We ran r2SCAN+D3(BJ) on laitakarite (Bi4Se3) (ε_biax = +3% in the (0001) plane) and found that its mean atomic volume is 31.2 A^3/atom. Experimentally, unstrained Bi4Se3 (R-3m) has a volume of 30.08 Å³/atom (diffraction).
We ran r²SCAN on Cr3Al (space group Fm-3m) (remark: doubtful) and found that its mean atomic volume is 13.5 A^3/atom.